Formula & Symmetry & Case & Method & Volume [Å³/atom] & experiment \\
\hline
Bi$_2$O$_6$PbSn & R3, No. 146 & - & B1WC & 15.3 & - \\
Al$_2$InP$_3$ & P3m1, No. 156 & - & PBEsol+D3 & 21.9 & - \\
cubic AuBiCa & - & - & HSE06 & 27.5 & volume 26.80 Å³/atom (diffraction) \\
IrNaTe$_2$ & P6$_3$/mmc, No. 194 & - & PET-OMat-S (machine-learned potential) & 26.6 & - \\
Al$_2$NiRh & Fm$\bar{3}$m, No. 225 & - & LDA & 12.3 & - \\
I$_3$PZn$_3$ & Pm, No. 6 & - & r2SCAN+D4 & 29.5 & - \\
CdZn$_8$ & I4/mmm, No. 139 & - & r2SCAN & 15.2 & - \\
Au2CdZn & P4/mmm & - & r2SCAN & 17.2 & - \\
MgYAuGa & F-43m & - & PET-MAD-S 1.6 (machine-learned potential) & 20.5 & - \\
ordered Ta$_{0.5}$Nb$_{0.5}$CoSi$_{0.25}$Ge$_{0.75}$ & I$\bar{4}$2m, No. 121 & - & r2SCAN & 15.0 & - \\
ordered Hg$_{0.4}$Zn$_{0.6}$Se$_{0.4}$Te$_{0.6}$ & R3m, No. 160 & - & Stillinger-Weber (force field) & 28.0 & - \\
InS$_2$Ta & P$\bar{6}$m2, No. 187 & +1.2% uniaxial strain parallel to [0001] & PBEsol & 20.5 & - \\